{"formula": "trigonal WTeReSe9", "sg": "P3m1, trigonal", "xc": "DFT (PBEsol)", "cell volume per atom [Å^3/atom]": 24.7}
{"formula": "CuAu-ordered GaInSb2", "sg": "P-4m2, tetragonal", "xc": "revTPSS", "cell volume per atom [Å^3/atom]": 31.9}
{"formula": "orthorhombic ZnNa2Br4", "sg": "Pnma, orthorhombic", "case": "-1.6% biaxial strain in the (001) plane", "xc": "DFT (PBEsol)", "hole effective mass (harmonic mean over directions) [m₀]": 1.112, "strain-induced change in total energy [meV atom⁻¹]": 1.347, "⟨σ∥⟩ (tension positive) [GPa]": -0.360}
{"formula": "tetragonal IrLaKO4", "sg": "I4mm, tetragonal", "case": "+1.5% biaxial strain in the (110) plane, other dimensions held", "xc": "DFT (PBEsol)", "density of states within about 0.2 eV of the Fermi energy [states/eV per atom]": 0.550, "strain-induced change in total energy [meV atom⁻¹]": 6.167, "⟨σ∥⟩ (tension positive) [GPa]": 4.947}
{"formula": "monoclinic NiPt3GeSi3", "sg": "Pm, monoclinic", "case": "at 4 GPa", "xc": "WC", "calculated VBM–CBM gap [eV]": 0.00}
{"formula": "CdMgCl4", "case": "two-dimensional (2D) nanosheet", "xc": "DFT (PBEsol)", "conduction band minimum below the vacuum level [eV]": 3.59}
{"formula": "tetragonal Ga4Na", "sg": "I4/mmm, tetragonal", "case": "+1% uniaxial strain along [001]", "lab value": "unstrained Ga4Na (I4/mmm): volume = 20.17 Å³/atom (diffraction)", "xc": "DFT (PBEsol)", "cell volume per atom [Å^3/atom]": 20.0}
{"formula": "hexagonal WN", "sg": "P6_3mc, hexagonal", "case": "started as wurtzite", "xc": "r2SCAN meta-GGA", "remark": "doubtful: it includes the strain energy of another functional's geometry", "energy relative to the P63mc phase [meV atom⁻¹]": 180.2}
{"formula": "α-HgI2", "lab value": "highest zone-centre phonon = 144 cm⁻¹ (red, single crystal, B1g mode; some weaker modes not observed, Raman)", "xc": "PBE+D3(BJ)", "remark": "without LO-TO splitting", "highest phonon wavenumber at q = 0 (without LO–TO splitting) [cm^-1]": 131}
{"formula": "tetragonal TaTiBa2O6", "sg": "P4/mmm, tetragonal", "xc": "DFT (PBE)", "C33 [GPa]": 308.2, "C44 [GPa]": 105.1}
{"formula": "orthorhombic Al2GaSb2As", "sg": "Imm2, orthorhombic", "case": "+1.5% biaxial strain in the (001) plane, other dimensions held", "xc": "PBE+D3", "calculated VBM–CBM gap [eV]": 0.43}
{"formula": "Pb2SnSe3", "sg": "P-3m1", "xc": "r2SCAN meta-GGA", "compression modulus [GPa]": 52}
{"formula": "rhombohedral B6N5P", "sg": "R3, rhombohedral", "case": "-1.2% biaxial strain in the (0001) plane", "xc": "DFT (PBE)", "hole effective mass (harmonic mean over directions) [m₀]": 0.782}
{"formula": "ZrHfS2Se2", "case": "two-dimensional (2D) nanosheet, -0.75% biaxial strain in its plane", "xc": "DFT (PBEsol)", "calculated lowest direct band-gap energy E_dir [eV]": 0.586}
{"formula": "monoclinic Ge3Si3N8", "sg": "C2, monoclinic", "xc": "HSE06@PBE", "calculated VBM–CBM gap [eV]": 4.49}
{"formula": "In5GaPAs5", "sg": "P3m1", "case": "-1.5% biaxial strain in the (0001) plane", "xc": "DFT (PBEsol)", "strain-induced change in total energy [meV atom⁻¹]": 4.823, "⟨σ∥⟩ (tension positive) [GPa]": -1.928}
{"formula": "body-centered cubic Au", "xc": "DFT-LDA", "density of states within about 0.2 eV of the Fermi energy [states/eV per atom]": 0.299, "average vF [10⁵ m/s]": 13.53}
{"formula": "monoclinic AlLuLa2O6", "sg": "C2/m, monoclinic", "case": "-3.6% uniaxial strain along [010]", "xc": "r2SCAN meta-GGA", "longest O bond length in the first coordination shell [angstrom]": 2.401, "mean ε_trans [%]": 1.047}
{"formula": "C54 TiSi2", "case": "-0.5% uniaxial strain along [001]", "lab value": "unstrained TiSi2 (Fddd): volume = 14.14 Å³/atom (diffraction)", "xc": "DFT (PBE)", "cell volume per atom [Å^3/atom]": 14.1}
{"formula": "monoclinic Mo4SSe7", "sg": "Pm, monoclinic", "case": "+1% uniaxial strain along [100]", "xc": "r2SCAN+D3(BJ)", "electron effective mass m* [m₀]": 0.75}
{"formula": "Li4Fe3CoO8", "sg": "R-3m", "case": "+1% uniaxial strain along [0001]", "xc": "DFT (PBEsol)", "remark": "doubtful", "density of states within about 0.4 eV of the Fermi energy [states/eV per atom]": 0.484}
{"formula": "orthorhombic ZnMgSiO4", "sg": "Imma, orthorhombic", "case": "+1.6% biaxial strain in the (001) plane, other dimensions held", "xc": "DFT (PBEsol)", "strain-induced change in total energy [meV atom⁻¹]": 5.174, "⟨σ∥⟩ (tension positive) [GPa]": 5.517}
{"formula": "orthorhombic CaCO3", "sg": "Pnma, orthorhombic", "case": "-0.8% biaxial strain in the (001) plane", "xc": "DFT (PBEsol)", "hole effective mass (harmonic mean over directions) [m₀]": 2.580, "strain-induced change in total energy [meV atom⁻¹]": 0.459, "⟨σ∥⟩ (tension positive) [GPa]": -0.671}
{"formula": "hexagonal VTl2CS", "sg": "P-6m2, hexagonal", "case": "spins alternating (10-11) planes", "xc": "DFT-LDA", "ΔE with respect to the FM-initialized state [meV per V atom]": 9.65}